Computed values

| crystal | symmetry | system | method | remark | result | observed |
|---|---|---|---|---|---|---|
| rhombohedral ordered CoGe0.25Si0.75 | R3 | -1.5% biaxial strain in the (0001) plane | DFT (PBE) | - | atomic volume 11.1 Å³ per atom | - |
| monoclinic ScNbNi2 | Pm | +3% uniaxial strain along [001] | RPBE | - | D(E) averaged from about 0.2 eV below to about 0.2 eV above E_F 0.772 states/eV per atom; Fermi velocity averaged over the Fermi surface 2.011 10⁵ m/s | - |
| trigonal ordered Sn0.25Si0.75 | P3m1 | - | DFT (LDA) | doubtful: the gap is so narrow that the bands may be crossed or inverted | theoretical minimum direct band gap 0.228 eV | - |
| rhombohedral ordered Ge0.5Si2.5C | R3m | +2% biaxial strain in the (0001) plane | GFN1-xTB (tight binding) | doubtful: it relaxed to a cell whose proportions differ from the given one's by over 8% | elastic strain energy 7.359 meV atom⁻¹; mean in-plane normal stress in the tension-positive convention 3.778 GPa | - |
| PbZnSSe | P3m1 | - | DFT (r2SCAN) | doubtful: it includes the strain energy of another functional's geometry | heat of formation -0.63 eV/atom | - |
| face-centered cubic Mo | - | - | DFT (PBE) | - | atomic volume 16.1 Å³ per atom | Mo (Im-3m): volume 15.59 Å³/atom (diffraction) |
| Nb4AsP3 | C2 | - | DFT (PBEsol) | - | lattice constant a 4.737 angstrom; b 11.36 angstrom; unit cell dimension c 4.738 angstrom; density ρ 7.029 g/cm³; mean nearest-neighbour (NN) spacing 2.525 angstrom; conventional-cell β 90.40 degrees | - |
| zinc blende ZnS | F-43m | - | hybrid DFT (HSE06) | - | theoretical electronic band gap 3.39 eV | band gap 3.67 eV (sphalerite) |
| tetragonal FePdNi2 | P4/mmm | - | EAM (force field) | - | elastic constant C44 82.18 GPa; isotropic Poisson ratio (VRH) 0.340; polycrystalline longitudinal sound velocity 4.776 km/s; aggregate shear-wave velocity V_S 2.351 km/s; elastic Debye temperature θ_D 340.9 K | - |
| rhombohedral GeNi3Si4 | R3 | - | DFT (PBE) | - | D(E) averaged from about 0.2 eV below to about 0.2 eV above E_F 0.404 states/eV per atom | - |
| tetragonal HfZr2TiO8 | P-42m | - | PBEsol+U | doubtful | hole effective mass m_h* harmonically averaged over directions 2.256 m_0 | - |
| cubic ordered AlSb0.25As0.75 | P-43m | - | PBEsol+D3(BJ) | - | heat of formation -0.25 eV/atom | - |
| monoclinic TaNbO5 | C2/m | - | DFT (PBEsol) | - | atomic volume 13.8 Å³ per atom | - |
| Cs2NaAuCl6 | I4/mmm | at 6 GPa | DFT (PBE) | - | hole effective mass m_h* harmonically averaged over directions 3.784 m_0 | - |
| monoclinic In2Ga5As2Sb5 | Cm | +0.5% biaxial strain in the (100) plane | DFT (PBEsol) | - | atomic volume 28.6 Å³ per atom | - |
| hexagonal TiSiC2 | P63mc | - | DFT (LDA) | - | heat of formation -0.07 eV/atom | - |
| trigonal HfTiVN3 | P3m1 | at 4 GPa | DFT (PBEsol) | - | atomic volume 9.6 Å³ per atom | - |
| VPd3 | Pm-3m | - | RPBE | not the ground state | atomic volume 15.2 Å³ per atom | VPd3 (I4/mmm): volume 14.34 Å³/atom (diffraction) |
| Nb2CN | Imma | - | DFT (PBEsol) | - | density ρ 8.154 g/cm³; mean nearest-neighbour (NN) spacing 2.180 angstrom; lattice constant a 6.252 angstrom; b 8.836 angstrom; unit cell dimension c 6.248 angstrom | - |
| orthorhombic Cu6SnGa | Pmm2 | - | PET-MAD-S 1.6 (machine-learned potential) | - | B_0 118 GPa | - |
| SrMg | Pm-3m | at 4 GPa | DFT (PBEsol) | - | atomic volume 30.5 Å³ per atom | - |
| hexagonal K2CdZnP2 | P-6m2 | - | DFT (r2SCAN) | - | atomic volume 26.1 Å³ per atom | - |
| monoclinic Mg3MnFeO5 | Cm | - | DFT (r2SCAN) | - | maximum spin magnetic moment on a single atom 4.460 μB | - |
| trigonal Sn2Pt2S7Se | P3m1 | -1.5% biaxial strain in the (0001) plane | DFT (LDA) | - | electron effective mass 0.37 m_0 | - |